Simulation summary

When Li3TaO4 (C2/c) is measured, the smallest direct gap is 4.85 eV (diffuse reflectance).
Q: What does DFT-HSE06 give for β-lithium orthotantalate?
A: The theoretical energy band gap is 6.22 eV.